Simulation summary

In experiments on undoped In3GaAs4 (alloy, F-43m), the band gap is 0.57 eV (13 K, photoluminescence). HSE06 predicts that a neutral As interstitial in In3GaAs4 (Pm) (32-atom cell) has a calculated maximum bandgap in the neighbourhood of the Fermi energy of 0.507 eV, a calculated energy separation between the highest filled and lowest empty states of 0.507 eV, a net spin magnetisation per cell of 1 μB and a largest atomic spin magnetic moment of 0.279 μB.